Simulation summary

DFT (r2SCAN) predicts that InGa2AlSb4 (space group R3m) ((0001) biaxial strain, ε_∥ = +3%, ε_⊥ = 0) has a strain energy E_s of 19.51 meV per atom and a mean in-plane stress σ_∥ (positive = tensile) of 3.223 GPa.
DFT-PBEsol gives cubic WO3 (-1.6% (111) biaxial strain) a volume per atom of 13.6 Å^3/atom. Experiment gives unstrained WO3 (P21/c) a volume of 13.22 Å³/atom (diffraction).